First-principles data

Ca2SnO4 (Pbam) by DFT-r2SCAN -> mean atomic volume 13.0 A^3/atom [experimental value: volume = 13.02 Å³/atom (diffraction)]
Mg$_{3}$Pd (P6$_{3}$/mmc, #194) by DFT-r2SCAN -> mean atomic volume 19.4 A^3/atom [experimental value: Mg3Pd (P63cm): volume = 19.39 Å³/atom (293 K, diffraction)]